Calculated properties

Within LDA, Al2Sc4InGaN8 (Cmmm) is found to have a calculated smallest direct gap of 0.768 eV.
MgZnW2O8 (P2) was studied in B3LYP, where its calculated smallest direct gap equals 4.700 eV.
Sr2ZrTiO6 (P4/mmm) was studied in HSE06, where its calculated smallest direct gap equals 3.640 eV.
A 2D sheet of Hf3ZrSe8 (+1.5% uniaxial strain along a shortest lattice vector) was studied in HSE03, where its calculated smallest direct gap equals 1.095 eV.
Within HSE06@PBE, SiGe (I-4m2) (-1.6% biaxial strain in the (001) plane) is found to have a calculated smallest direct gap of 1.201 eV.
Within GW (G0W0@PBE), CdZrCSe (P3m1) is found to have a calculated smallest direct gap of 1.487 eV.
Within HSE06@PBE, LaLuAl2O6 (R32) (+2.4% biaxial strain in the (0001) plane) is found to have a calculated smallest direct gap of 6.896 eV.
Hf2Sn2S7Te (Cm) (at 2 GPa) was studied in HSE06, where its calculated smallest direct gap equals 0.557 eV.
CsCl-type cesium iodide (at 4 GPa) was studied in GW (G0W0@PBE), where its calculated smallest direct gap equals 5.534 eV. As measured, CsI (Pm-3m) at ambient pressure has a band gap of 6.2 eV.
Within PBE, YScO3 (yttrium scandate) (R-3c) is found to have a calculated smallest direct gap of 3.762 eV.
SnSiO4 (Cmmm) was studied in HSE06@PBE, where its calculated smallest direct gap equals 4.182 eV.
Zn2BiNbN4 (Pm) (+1.5% biaxial strain in the (010) plane) was studied in PBE0@PBE, where its calculated smallest direct gap equals 2.612 eV.
Within PBE0, zinc-blende tin carbide (remark: doubtful: the pseudopotential, basis or grid may have caused an error) is found to have a calculated smallest direct gap of 3.175 eV.
Mg2Cd4ZnHgTe8 (Imm2) was studied in PBE, where its calculated smallest direct gap equals 0.615 eV.
InAlAs2 (F-43m) was studied in PBE+D3(BJ), where its calculated smallest direct gap equals 0.693 eV.
Within PBE+D3, S (sulphur) (P3121) is found to have a calculated smallest direct gap of 2.057 eV.
TiS2 (titanium(IV) sulfide) (P-3m1) (on the lattice of SnS2) was studied in HSE06, where its calculated smallest direct gap equals 1.084 eV.
CdSnO3 (R32) (-3% biaxial strain in the (11-20) plane) was studied in PBEsol, where its calculated smallest direct gap equals 0.556 eV. When unstrained CdSnO3 (Pnma) is measured, the band gap is 3.0 eV (powder).
Within HSE06@PBE, CdZnC4N4S4 (I-4) (+2.4% uniaxial strain along [001]) is found to have a calculated smallest direct gap of 4.992 eV.
Within PBE, Ge2STe (Cm) (+2.4% uniaxial strain along [100], other dimensions held) is found to have a calculated smallest direct gap of 0.771 eV.
Pb2ZrTiO6 (PZT 50/50) (Fm-3m) (at 5 GPa) was studied in WC, where its calculated smallest direct gap equals 2.432 eV.
Within PBE, La2ScAlO6 (P4/mmm) (at 6 GPa) is found to have a calculated smallest direct gap of 2.936 eV.
Within PBEsol, PbCd2SSe2 (Imm2) is found to have a calculated smallest direct gap of 1.623 eV.
Within HSE06@PBE, a 2D sheet of InS (indium monosulfide) (on the lattice of InSe) is found to have a calculated smallest direct gap of 2.515 eV.